formula, symmetry, system, method, result, lab value
TlGaTe2, I4/mcm, -, optB86b-vdW, longitudinal wave velocity vl 2.59 km/s; S-wave velocity VS 1.48 km/s; θ_Debye 156 K, Debye temperature = 155 K (TlSe type)
B3 aluminium antimonide, -, -, r2SCAN0, lattice constant a 6.146 Å, a = 6.135 Å (zinc blende)
hexagonal dinickel phosphide, P-62m, -, OFR2, ΔEf -0.5 eV/atom, formation enthalpy = -44 kcal/mol (298 K)
cubic Ni2 Sc1, Fd-3m, -, vdW-DF3-opt2, lattice constant a 6.851 Å, a = 6.906 Å (diffraction)
K3Cu3Th2S7, Cmcm, on the r2SCAN structure, r2SCAN with spin-orbit coupling, calculated minimum vertical gap between the valence and conduction bands 1.60 eV, "optical gap = 2.49 eV (at an unstated temperature, by optical spectroscopy)"
tetragonal K3 Na1 Se8 Sn3, P4/nbm, -, SCAN, ΔEf -0.9 eV/atom, -
B2 YMg, Pm-3m, -, DFT (PBEsol), isotropic shear modulus 21.2 GPa; isotropic modulus of elasticity E 54.4 GPa; isotropic Poisson's ratio 0.285; C11 52.6 GPa; C12 36.8 GPa; C13 36.8 GPa, "shear modulus = 26.8 GPa (Voigt average from measured stiffnesses), C11 = 53.3 GPa, C12 = 36.4 GPa"
orthorhombic zinc monoantimonide, -, -, r2SCAN meta-GGA, atomic volume 24 A^3/atom, volume = 24.41 Å³/atom (diffraction)